With PBE+D3(BJ), we obtain for Bi2Te3-type In2Te3 (R-3m, no. 166) a volume per atom of 29.7 Å³/atom. When In2Te3 (F-43m) is measured, the volume is 35.18 Å³/atom (diffraction).
With PBE, we obtain for Re2MoTi (Fm-3m, no. 225) (-3% biaxial strain in the (110) plane, other dimensions held) a near-Fermi-level density of states (DOS, window half-width ≈ 0.2 eV) of 0.394 states/eV per atom, a ⟨vF⟩ of 4.106 10⁵ m/s, a strain-induced change in total energy of 59.80 meV atom⁻¹ and an avg. in-plane stress (+ = tension) of -22.53 GPa.
With AM05, we obtain for CuAu-ordered In0.5Ga0.5Sb (P-4m2, no. 115) a volume per atom of 32.3 Å³/atom.
With LDA, we obtain for ordered CuS0.5Se0.5 (P3m1, no. 156) an E_f of -0.22 eV/atom.
Calculations on ordered GaSe0.125S0.875 (P3m1, no. 156) with PET-OMAD-S+D3(BJ) (machine-learned potential) yield a volume per atom of 20.6 Å³/atom.
With PBEsol, we obtain for NaCl-type SnSe (-0.8% biaxial strain in the (001) plane) a density ρ of 6.366 g cm⁻³, a nearest-neighbor distance averaged over all atoms of 2.945 Å, a smallest first-neighbour distance of tin of 2.945 Å, a distance from Sn to its farthest first-shell neighbor of 2.972 Å and a perpendicular strain ε⊥ along the (001) normal of 0.121 %. As measured, unstrained SnSe (Pnma) has a density of 6.179 g/cm³.
With PBEsol, we obtain for fcc Er (-0.8% uniaxial strain along [001]) a density ρ of 9.182 g cm⁻³, a nearest-neighbor distance averaged over all atoms of 3.491 Å, a smallest first-neighbour distance of erbium of 3.491 Å, a distance from Er to its farthest first-shell neighbor of 3.510 Å and an average transverse strain of 0.299 %. Experiment gives unstrained Er (P63/mmc) a density of 9.05 g/cm³ (298 K, from structural data).
Calculations on Cu3Mg3As4 (P-43m, no. 215) (+1% biaxial strain in the (001) plane) with revPBE+D3(BJ) yield a near-Fermi-level density of states (DOS, window half-width ≈ 0.2 eV) of 0.510 states/eV per atom.
Calculations on Ga2ZnSe2Te2 (C2, no. 5) with SevenNet-l3i5 (machine-learned potential) yield a lowest q = 0 optical phonon frequency ν_opt (minus sign if imaginary) of 62.76 cm-1.
With LDA, we obtain for CuZnMg (Imma, no. 74) a density ρ of 5.988 g cm⁻³, a nearest-neighbor distance averaged over all atoms of 2.597 Å, a unit-cell edge length a of 4.928 Å, a lattice parameter b of 4.975 Å, a c of 6.933 Å and a ⟨d⟩ from the Zn site to its 12 NNs of 2.682 Å.
With PET-OMat-S (machine-learned potential), we obtain for Zn2Pb2SSe3 (Pm, no. 6) a lowest q = 0 optical phonon frequency ν_opt (minus sign if imaginary) of 25.63 cm-1.
With PBE, we obtain for NbTaCN (P3m1, no. 156) a near-Fermi-level density of states (DOS, window half-width ≈ 0.4 eV) of 0.506 states/eV per atom and a ΔE relative to the Imm2 configuration of -0.115 meV atom⁻¹.